First-principles data

When Zn3P2O8 (C2/c, no. 15) is calculated with MACE-MPA-0 (machine-learned potential), the volume is 14 Å³/atom. Experiment gives it a volume of 12.80 Å³/atom (diffraction).
When Co2InNi (Cmmm) is calculated with revTPSS (remark: doubtful: it includes the strain energy of another functional's geometry), the formation energy is 0.3 eV/atom.
When MnGeO4 (Cmmm, no. 65) is calculated with MACE-MPA-0 (machine-learned potential), the volume is 10 Å³/atom.
When GaPNSb (P3m1, no. 156) is calculated with DFT-LDA, the density of states within about 0.2 eV of the Fermi level is 0.263 states/eV per atom and the mean Fermi velocity is 11.69 10⁵ m/s.
When CdSnO2 (P4mm) (at 4.5 GPa) is calculated with TASK, the hole mass (harmonic mean over directions) is 0.617 m_e.
We ran GGA-PBE on Fe3Co2Ni (Cmmm) (-1% uniaxial strain along [010]) and found that its density of states within about 0.2 eV of the Fermi level is 0.948 states/eV per atom, its spin polarisation near the Fermi level is -72.13 %, its largest spin moment on one atom is 2.731 μB, its energy relative to the unstrained cell is 0.137 meV/atom and its uniaxial stress, positive in tension is -0.945 GPa.
When CoPtSi4 (R-3m, no. 166) is calculated with PET-OMat-S (machine-learned potential), the volume is 15 Å³/atom.
When WMoN2Br2 (P-6m2, no. 187) is calculated with WC, the density of states within about 0.2 eV of the Fermi level is 0.737 states/eV per atom.
We ran MACE-MPA-0 (machine-learned potential) on CsBiO2 (C2/c) (remark: without LO-TO splitting) and found that its highest zone-center phonon is 515 cm-1.
When a 2D sheet of ordered Zr0.5Ti0.5Te2 (in-plane strain: +1.2%, biaxial) is calculated with PET-OMat-S (machine-learned potential) (remark: without LO-TO splitting), the highest zone-center phonon is 235 cm-1.
When AgMnSnO4 (Pmc21, no. 26) is calculated with PBE+U, the largest spin moment on one atom is 3.920 μB.
We ran GGA-PBEsol on BaSrHf2O6 (P4/mmm, no. 123) (+1.2% strain applied along the [001] axis) (remark: doubtful) and found that its hole mass (harmonic mean over directions) is 1.191 m_e.
When ordered Si0.5Ge0.5 (I212121, no. 24) is calculated with r²SCAN, the transverse speed of sound in a polycrystal is 4.010 km/s and the elastic Debye temperature is 475.3 K.
When HfWN2 (P-6m2) (+1.2% biaxial strain in the (0001) plane) is calculated with GGA-PBEsol, the density of states within about 0.2 eV of the Fermi level is 0.357 states/eV per atom and the mean Fermi velocity is 2.778 10⁵ m/s.
We ran GGA-PBEsol on Li2TaNbO6 (C2) (+3% uniaxial strain along [001], other dimensions held) and found that its mean distance to the nearest neighbour is 1.976 Å, its shortest distance from O to its first shell of neighbours is 1.953 Å and its longest distance from O to its first shell of neighbours is 2.150 Å.
We ran MACE-MPA-0 (machine-learned potential) on Hf2TaTiO8 (Pm, no. 6) and found that its bulk modulus is 152 GPa.
When InI (Cmcm, no. 63) (+0.8% strain applied along the [010] axis) is calculated with rev-vdW-DF2, the calculated smallest direct gap is 1.349 eV.
When Tl2PbSnF6 (P4/mmm, no. 123) is calculated with r²SCAN, the formation energy is -2.1 eV/atom.
When Ti7NbN8 (C2/m) (-1% uniaxial strain along [100]) is calculated with GGA-PBEsol, the longest distance from N to its first shell of neighbours is 2.162 Å and the mean transverse strain is 0.283 %.
We ran MEAM (force field) on alpha-Fe (relaxed from bcc) and found that its shear modulus (Hill average) is 86.81 GPa, its Young's modulus (Hill average) is 223.2 GPa, its energy relative to the hcp structure is -29.29 meV/atom, its Poisson's ratio (Hill average) is 0.285, its longitudinal speed of sound in a polycrystal is 6.051 km/s and its transverse speed of sound in a polycrystal is 3.315 km/s. Experiment gives it a shear modulus of 82 GPa (α, 293 K), a Young's modulus of 211 GPa (bcc), a Poisson's ratio of 0.293 (293 K), a longitudinal speed of sound of 5950 m/s, or 5.95 km/s (polycrystal, electrolytic) and a transverse speed of sound of 3.23 km/s (293 K, isotropic solid).
When TaVO5 (Cmcm, no. 63) (same cell size and shape as TaNbO5) is calculated with GGA-PBE, the calculated smallest direct gap is 0.150 eV.
When SiGeN2O (Cc) (-2% uniaxial strain along [100]) is calculated with PET-MAD-S 1.6+D3(BJ) (machine-learned potential), the volume is 12 Å³/atom.
We ran EAM (force field) on FeCo6Pt (P4/mmm, no. 123) (biaxially strained by -0.75% in the (110) plane) and found that its energy relative to the unstrained cell is 1.021 meV/atom and its mean in-plane stress, positive in tension is -1.904 GPa.
We ran rev-vdW-DF2 on RhAl3 (Pm-3m) and found that its volume is 14 Å³/atom.
When Fe2Co3Ga (P4/mmm) (+3% biaxial strain in the (100) plane, other dimensions held) is calculated with PET-OMat-S (machine-learned potential), the energy relative to the unstrained cell is 23.56 meV/atom and the mean in-plane stress, positive in tension is 10.15 GPa.
When ordered Zr0.75Ti0.25O2 (C222, no. 21) (biaxially strained by -0.75% in the (100) plane) is calculated with rigid-ion Morse (force field), the energy relative to the unstrained cell is 1.098 meV/atom and the mean in-plane stress, positive in tension is -1.737 GPa.
We ran GGA-PBEsol on AuSbAsBr (R3m, no. 160) and found that its density is 8.031 g/cm³, its mean distance to the nearest neighbour is 2.765 Å, its lattice constant a is 3.833 Å, its lattice constant c is 23.09 Å and its mean distance from the Br site to its 13 nearest neighbours is 3.546 Å.
We ran r²SCAN on ordered Mg0.5Zn0.5O (R3m, no. 160) and found that its calculated band gap is 2.2 eV. Experimentally, Mg0.5Zn0.5O (alloy) has a band gap of 4.5 eV (film).
When TiMoS4 (P-6m2, no. 187) (+0.75% strain applied along the [1-100] axis) is calculated with DFT-LDA, the volume is 17 Å³/atom.
We ran r²SCAN on Nb2CuAl (Pmmm, no. 47) (+1% biaxial strain parallel to (001), zero out-of-plane strain) and found that its density of states within about 0.2 eV of the Fermi level is 0.605 states/eV per atom, its energy relative to the unstrained cell is 3.481 meV/atom and its mean in-plane stress, positive in tension is 3.575 GPa.
When Pt4TiSi3 (Pm, no. 6) (-2.4% biaxial strain parallel to (010), zero out-of-plane strain) is calculated with GGA-PBEsol, the mean distance to the nearest neighbour is 2.396 Å, the shortest distance from Pt to its first shell of neighbours is 2.348 Å and the longest distance from Pt to its first shell of neighbours is 2.904 Å.
When PbSnZr2O6 (P4/mmm, no. 123) is calculated with GGA-PBEsol, the calculated smallest direct gap is 1.970 eV.